Simulation summary

Ba6SrMg2Ca3 (Imm2) by PET-OMAD-S (machine-learned potential) → modulus of rigidity (Hill average) 6.44 GPa, Young's modulus E in the Hill approximation 16.36 GPa, ω$_{max}$(Γ) of the simulation cell 137.0 cm^-1, enthalpy of mixing ΔH$_{mix}$ from the F$\bar{4}$3m end members Ba$_2$SrCa and Ba$_2$MgCa 18.80 meV per atom, Poisson's ratio ν$_H$ in the Hill approximation 0.270, aggregate compressional wave velocity V$_P$ 2.460 km s⁻¹
alpha′-Ag$_3$In (Pm$\bar{3}$m, no. 221), +0.5% uniaxial strain along [111] by BEEF-vdW (remark: doubtful: the k-mesh, or the interpolation on it, may be too coarse) → average volume per atom 19.8 Å³ per atom; vs experiment: unstrained Ag3In (Pm-3m): volume 17.79 Å³/atom (diffraction)
TaNbCo$_2$Si$_2$ (P$\bar{4}$m2, no. 115), -1.5% biaxial strain in the (001) plane by WC → strain energy per atom 8.446 meV per atom, half-trace of the in-plane stress tensor (compression negative) -6.288 GPa
TaCo5 (Cmmm) by SCAN+rVV10 → calculated band gap 0.00 eV
B2ClBr5 (Pm), at 4 GPa by HSE06+D3 → average volume per atom 24.0 Å³ per atom
La$_2$Ni$_2$Zn (C2/m, no. 12) by HSEsol → average volume per atom 19.8 Å³ per atom
Zr$_2$N$_2$Te (P6$_3$/mmc, no. 194), -2% biaxial strain in the (0001) plane by r2SCAN meta-GGA → average volume per atom 16.3 Å³ per atom
RbInSbH (P3m1, no. 156) by DFT (PBEsol) (remark: doubtful) → static dielectric constant ε$_0$ 12.9
Fr$_2$CuAgTiS$_4$ (C222, no. 21), +2% uniaxial strain along [010] by r2SCAN meta-GGA → length of lattice vector a 6.059 Å, b-axis lattice constant 14.52 Å, c lattice constant 5.689 Å, crystal density 5.266 g/cc, average nearest-neighbor distance 2.626 Å, smallest first-neighbour distance of sulfur 2.288 Å
MgNi (R$\bar{3}$m, no. 166) by r2SCAN meta-GGA → N(E) within ~0.2 eV of E$_F$ 0.727 states/eV per atom, polarization-averaged intraband plasma energy 4.739 eV, Drude ħω_p (ab-plane component) 4.625 eV, ω$_p$ ∥ c 4.960 eV, ρ × λ (directional average) 9.217 10⁻¹⁶ Ω m², resistivity–mean free path product in the basal plane 9.277 10⁻¹⁶ Ω m²
LaLuCu$_2$O$_2$Se$_2$ (P4mm, no. 99), -0.8% uniaxial strain along [100] by DFT (PBEsol) → lowest q = 0 optical phonon frequency ν$_{opt}$ (minus sign if imaginary) 54.71 cm^-1
RbZnInBr$_6$ (P312, no. 149) by B3PW91 → average volume per atom 36.5 Å³ per atom
Co$_2$AlSi (Fm$\bar{3}$m, no. 225), -0.8% biaxial strain in the (110) plane by DFT-LDA → N(E) within ~0.2 eV of E$_F$ 0.607 states/eV per atom, average electron speed at the Fermi level 3.390 10⁵ m/s, spin polarisation of the electronic states near the Fermi level 0.92 %, maximum spin magnetic moment on a single atom 0.444 Bohr magnetons, strain energy per atom 1.933 meV per atom, half-trace of the in-plane stress tensor (compression negative) -3.607 GPa
InAl$_2$PAs$_2$ (I$\bar{4}$m2, no. 119) by DFT-LDA (remark: without LO-TO splitting) → highest phonon wavenumber at q = 0 (without LO–TO splitting) 404 cm^-1
CdHg2Zn2Se5 (I-4m2), -1% biaxial strain in the (001) plane by vdW-DF-cx → average volume per atom 26.0 Å³ per atom
Nb$_4$SnC$_2$P (P$\bar{6}$m2, no. 187) by SCAN → N(E) within ~0.2 eV of E$_F$ 0.421 states/eV per atom
VMnGa (I4mm), +1.5% uniaxial strain along [001] by r2SCAN meta-GGA → average volume per atom 12.6 Å³ per atom
TaNbCN (P$\bar{3}$m1, no. 164) by HSE06 hybrid DFT → average volume per atom 11.2 Å³ per atom
Y$_2$RhGa$_3$ (Cm, no. 8) by DFT (PBEsol) (remark: without LO-TO splitting) → highest phonon wavenumber at q = 0 (without LO–TO splitting) 223 cm^-1
LiGaO$_2$ (R$\bar{3}$m, no. 166) by r2SCAN-L → calculated E$_g$^dir 3.128 eV; vs experiment: LiGaO2 (orthorhombic, Pna21): band gap 5.6 eV
SnC5Si2 (I-4) by HSE06 hybrid DFT → calculated band gap 1.76 eV
15R-ZnS by DFT (PBEsol) → average volume per atom 19.2 Å³ per atom; vs experiment: volume 19.85 Å³/atom (15-layer polytype, diffraction)
RbNaLi$_2$Te$_2$ (P4mm, no. 99) by HSE06 hybrid DFT → calculated E$_g$^dir 2.703 eV
In$_2$Ga$_2$Se$_3$S (Pm, no. 6) by r2SCAN+SOC → hole conductivity effective mass (directional harmonic mean) 0.645 m_0, enthalpy of mixing ΔH$_{mix}$ from the P21/m end members InGaS$_2$ and InGaSe$_2$ -0.485 meV per atom
In$_2$Ga$_3$P$_3$As$_2$ (R3m, no. 160), +1% biaxial strain in the (11-20) plane by r2SCAN meta-GGA (remark: without LO-TO splitting) → highest phonon wavenumber at q = 0 (without LO–TO splitting) 360 cm^-1
VHg2 (I4/mmm) by DFT (PBEsol) → crystal density 14.04 g/cc, average nearest-neighbor distance 2.836 Å, length of lattice vector a 2.916 Å, c lattice constant 12.58 Å, average distance from the Hg site to its 10 nearest neighbors 2.933 Å
fcc Y (Fm$\bar{3}$m, no. 225) by DFT (PBEsol) → average volume per atom 30.8 Å³ per atom; vs experiment: Y (P63/mmc): volume 33.18 Å³/atom (diffraction)
TaZnRhAl (F-43m) by vdW-DF3-opt2 → N(E) within ~0.2 eV of E$_F$ 0.567 states/eV per atom, average electron speed at the Fermi level 3.899 10⁵ m/s
HfTi2SiC4 (P3m1) by TM → ΔH$_f$ -0.18 eV/atom
Rb$_4$HClBr$_2$ (P2/m, no. 10) by SOGGA (remark: doubtful) → electron effective mass m* 0.83 m_0
BaAs$_3$ (C2/m, no. 12) by MS0 → calculated band gap 0.00 eV
ordered Sr$_{0.5}$Ca$_{1.5}$Zn (P4mm, no. 99) by r2SCAN meta-GGA → calculated band gap 0.00 eV